We ran DFT-PBEsol on V2CdO6 (#12) and found that its density is 4.110 g/cm³, its mean distance to the nearest neighbour is 1.767 Å, its lattice constant b is 3.578 Å, its lattice constant c is 7.117 Å and its mean distance from the Cd site to its 4 nearest neighbours is 2.265 Å. As measured, it has a density of 4280 kg/m³ and a = 9.359, b = 3.568, c = 6.98 Å (crystal structure determination, on the paper's own axes).
When Zr4S7Te (R3m) is calculated with hybrid DFT (HSE06), the lowest optical phonon at the zone centre (negative if imaginary) is 56.84 cm⁻¹.
When ordered Hf0.5Ti0.5Ge2 (#38) (ε_biax = -1.2% in the (001) plane) is calculated with hybrid DFT (HSE06), the volume is 16.6 Å³/atom.
We ran r2SCAN+rVV10 on TiWSSe3 (P3m1) and found that its lowest optical phonon at the zone centre (negative if imaginary) is 28.32 cm⁻¹.
When Cr3N (#187) is calculated with DFT (r2SCAN) (remark: doubtful; without LO-TO splitting), the top optical phonon is 534 cm-1.
We ran hybrid DFT (HSE06) on Y3Ru2In (P4/mmm) (+2% biaxial strain in the (110) plane) (remark: without LO-TO splitting) and found that its top optical phonon is 214 cm-1.
We ran PBEsol+D3 on SrBaCs2Cl6 (#83) and found that its volume is 36.0 Å³/atom.
When S (#67) is calculated with DFT (LDA) (remark: doubtful: it relaxed to a cell whose proportions differ from the given one's by over 8%), the lowest optical phonon at the zone centre (negative if imaginary) is 77.96 cm⁻¹.
We ran HSE12 on CIN (R3m) (at 1 GPa) and found that its calculated band gap is 5.95 eV.
When ordered Mg0.125Cd0.875Te (#156) is calculated with DFT (r2SCAN), the density is 5.417 g/cm³, the mean distance to the nearest neighbour is 2.827 Å, the lattice constant a is 9.249 Å, the lattice constant c is 7.580 Å and the mean distance from the Te site to its 4 nearest neighbours is 2.836 Å.
We ran r2SCAN-L on V2CdZnCu2O8 (#12) and found that its hole mass (harmonic mean over directions) is 1.770 m_e.
We ran r2SCAN+SOC on Zr2HfAs4 (#122) and found that its energy of formation is -1.02 eV/atom.
We ran DFT-PBEsol on CdLiPO4 (#82) and found that its hole mass (harmonic mean over directions) is 3.586 m_e, its shear modulus (Hill average) is 20.62 GPa, its Young's modulus (Hill average) is 55.57 GPa, its elastic constant C11 is 86.50 GPa and its elastic constant C12 is 45.32 GPa.
When CaY3Pt4Mg2 (C2) is calculated with DFT (LDA) (remark: doubtful: it includes the strain energy of another functional's geometry), the energy of formation is -0.99 eV/atom.
We ran DFT (r2SCAN) on Ga2Na5 (#166) and found that its density of states within about 0.2 eV of the Fermi level is 0.437 states/eV per atom.
When InAgMg2S4 (#121) is calculated with DFT (r2SCAN), the energy of formation is -1.13 eV/atom.